At the DFT (PBE) level, Ti4MoN5 (space group R-3m) (ε_biax = +2% in the (0001) plane) shows a lattice constant a of 3.056 Å, a lattice constant c of 36.80 Å, a density of 5.982 g/cm³, a mean distance to the nearest neighbour of 2.141 Å, a shortest distance from Ti to its first shell of neighbours of 2.129 Å and a longest distance from Ti to its first shell of neighbours of 2.147 Å. At the DFT (PBEsol) level, PbSe2O5 (space group P21/c) shows a lattice constant a of 4.500 Å, a lattice constant b of 9.451 Å, a lattice constant c of 12.46 Å, a density of 5.979 g/cm³, a mean distance to the nearest neighbour of 1.811 Å and a β of the conventional cell of 111.1 °. In experiments on it, a = 4.515 Å (295 K, diffraction structure determination, on the paper's own axes). In experiments on PbSe2O5 (monoclinic), the density is 5.93 g/cm³ (X-ray diffraction). At the DFT-LDA level, CuPt-ordered In0.5Ga0.5Sb shows a lattice constant a of 4.408 Å, a lattice constant c of 21.65 Å, a density of 5.851 g/cm³ and a mean distance to the nearest neighbour of 2.661 Å. At the r2SCAN+D3(BJ) level, Bi3SbTe6 (space group Pm) (+1.2% strain applied along the [100] axis) shows a lattice constant a of 7.656 Å, a lattice constant b of 4.351 Å, a lattice constant c of 10.72 Å, a density of 7.265 g/cm³, a mean distance to the nearest neighbour of 3.063 Å and a shortest distance from Sb to its first shell of neighbours of 2.965 Å. According to DFT (PBE), L21 Co2FeSi has a lattice constant a of 5.624 Å, a density of 7.535 g/cm³ and a mean distance to the nearest neighbour of 2.435 Å. As measured, it has a = 5.64 Å (L2_1 Heusler, powder X-ray diffraction). At the DFT (PBE) level, TiO2 (space group P6222) (at p = 6 GPa) shows a lattice constant a of 5.571 Å, a lattice constant c of 6.259 Å, a density of 2.365 g/cm³ and a mean distance to the nearest neighbour of 1.794 Å. In the lab, TiO2 (rutile, P42/mnm) at ambient pressure shows a density of 4.25 g/cm³ (from X-ray cell). According to DFT (PBE), CuSiN2 (space group I-42d) (at 2.5 GPa) has a lattice constant a of 4.460 Å, a lattice constant c of 8.166 Å, a density of 4.892 g/cm³, a mean distance to the nearest neighbour of 1.818 Å and a mean distance from the Cu site to its 4 nearest neighbours of 2.030 Å. According to DFT (PBE), TiPdGe (space group P-62m) has a lattice constant a of 6.647 Å, a lattice constant c of 3.729 Å, a density of 7.923 g/cm³ and a mean distance to the nearest neighbour of 2.583 Å. Experiment gives it a = 6.603, c = 3.7 Å (293 K, diffraction). At the DFT (PBE) level, ordered ZnGa0.5Al1.5 (space group Pmmm) (at p = 3 GPa) shows a lattice constant a of 3.390 Å, a lattice constant b of 3.979 Å, a lattice constant c of 7.985 Å, a density of 4.339 g/cm³, a mean distance to the nearest neighbour of 2.615 Å and a mean distance from the Zn site to its 8 nearest neighbours of 2.616 Å. At the DFT (PBEsol) level, AlBN2 (space group Cm) shows a lattice constant a of 11.27 Å, a lattice constant b of 2.666 Å, a lattice constant c of 4.897 Å, a density of 3.161 g/cm³, a mean distance to the nearest neighbour of 1.586 Å and a β of the conventional cell of 110.1 °. At the DFT (PBE) level, SnPbZr2O6 (space group Pmm2) shows a lattice constant a of 4.130 Å, a lattice constant b of 8.305 Å, a lattice constant c of 4.346 Å, a density of 6.733 g/cm³, a mean distance to the nearest neighbour of 2.130 Å and a shortest distance from Zr to its first shell of neighbours of 1.964 Å. At the r2SCAN meta-GGA level, ordered Ba0.5Ca0.5TiO3 (space group P4/mmm) (-0.8% strain applied along the [110] axis) shows a lattice constant a of 3.919 Å, a lattice constant c of 7.863 Å, a density of 5.077 g/cm³, a mean distance to the nearest neighbour of 2.103 Å, a shortest distance from Ba to its first shell of neighbours of 2.757 Å and a longest distance from Ba to its first shell of neighbours of 2.853 Å. According to DFT-LDA, RuCu3Al8 (space group C222) (ε_biax = +1% in the (010) plane) has a lattice constant a of 4.924 Å, a lattice constant b of 8.305 Å, a lattice constant c of 8.564 Å, a density of 4.813 g/cm³, a mean distance to the nearest neighbour of 2.509 Å and a shortest distance from Ru to its first shell of neighbours of 2.462 Å. At the DFT (PBEsol) level, Sc2GeSiO7 (space group Cm) (ε_biax = -1.5% in the (001) plane) shows a lattice constant a of 6.380 Å, a lattice constant b of 8.483 Å, a lattice constant c of 4.885 Å, a density of 3.881 g/cm³, a mean distance to the nearest neighbour of 1.750 Å and a shortest distance from Ge to its first shell of neighbours of 1.754 Å. At the DFT (PBEsol) level, ScNbO4 (space group P-4m2) (at p = 6 GPa) shows a lattice constant a of 3.449 Å, a lattice constant c of 5.072 Å, a density of 5.556 g/cm³ and a mean distance to the nearest neighbour of 1.995 Å. According to DFT (PBEsol), CoCuAl6 (space group P-6m2) (at p = 2.5 GPa) has a lattice constant a of 4.186 Å, a lattice constant c of 7.442 Å, a density of 4.181 g/cm³, a mean distance to the nearest neighbour of 2.415 Å and a mean distance from the Co site to its 11 nearest neighbours of 2.581 Å.